We ran DFT (LDA) on C7H6Cl4N2O2 (Cc) (at 4 GPa) and found that its cell volume per atom is 10.4 Å^3/atom. Experiment gives C7H6Cl4N2O2 (Cc) at ambient pressure a volume of 13.28 Å³/atom (295 K, diffraction).